DFT results

| Compound | Symmetry | Case | Functional | Remark | Result | measured |
|---|---|---|---|---|---|---|
| orthorhombic cadmium sulfate (CdSO₄) | Cmcm | - | SevenNet-0 (machine-learned potential) | - | V/N 12.8 Å^3/atom | CdSO4 (Pmn21): volume = 12.12 Å³/atom (diffraction) |
| TiCrC2 | R-3m | +0.8% biaxial strain in the (0001) plane | PBEsol | - | lattice constant a 2.954 Å; unit-cell edge length c 14.36 Å; density ρ 5.691 g/cm3; mean nearest-neighbour distance 2.065 Å; shortest Ti–X distance (X in the first shell) 2.121 Å; distance from Ti to its farthest first-shell neighbor 2.121 Å | - |
| TaMoCo4 | F-43m | - | SCAN | - | DOS within ~0.2 eV of E_F 1.599 states/eV per atom | - |
| rhombohedral Y₃InN₄ | R3̄m | - | r2SCAN | - | V/N 14.1 Å^3/atom | - |
| B1 zinc oxide | - | -0.8% biaxial strain parallel to (001) | PBE+D3(BJ) | - | V/N 9.9 Å^3/atom | unstrained ZnO (P63mc): volume = 11.90 Å³/atom (293 K, diffraction) |
| Mn3InC | Pm-3m | - | r2SCAN | - | DOS within ~0.2 eV of E_F 0.511 states/eV per atom; spin polarization near E_F -26.21 %; largest local spin magnetic moment μ_spin 3.010 μB | - |
| monoclinic BaTiO₂S | Pm | ε = -2.4% along [010], all other strain components zero | HSE06 | - | calculated lowest direct bandgap 2.815 eV | - |
| orthorhombic Cd₄ZnSe₂Te₃ | Imm2 | - | PET-OMAD-S (machine-learned potential) | - | V/N 30.5 Å^3/atom | - |
| rhombohedral Ni₄AgPdSn₂ | R3m | - | PBEsol | - | DOS within ~0.2 eV of E_F 0.622 states/eV per atom | - |
| monoclinic CdCrTe₂ | Cm | - | PBE | not the ground state | V/N 33.3 Å^3/atom | - |
| tetragonal Sr₂HfSnO₆ | I4/m | - | HSE06 | - | calculated lowest direct bandgap 5.915 eV | - |
| tetragonal Sr₂TiNbO₆ | P4/mmm | - | MACE-MPA-0 (machine-learned potential) | - | K_0 173 GPa | - |
| tetragonal Sr₂RuNbO₆ | P4/mmm | at a pressure of 4.5 GPa | r2SCAN | doubtful | net magnetization 0.10 μB/atom | - |
| C15 lanthanum dialuminide | - | - | CHGNet 0.3.0 (machine-learned potential) | - | V/N 22.5 Å^3/atom | - |
| trigonal WSiC₂ | P3m1 | - | PBEsol | - | V/N 11.5 Å^3/atom | - |
| TiMo | Cmmm | - | PBE | - | formation energy from the elements -0.09 eV atom⁻¹ | - |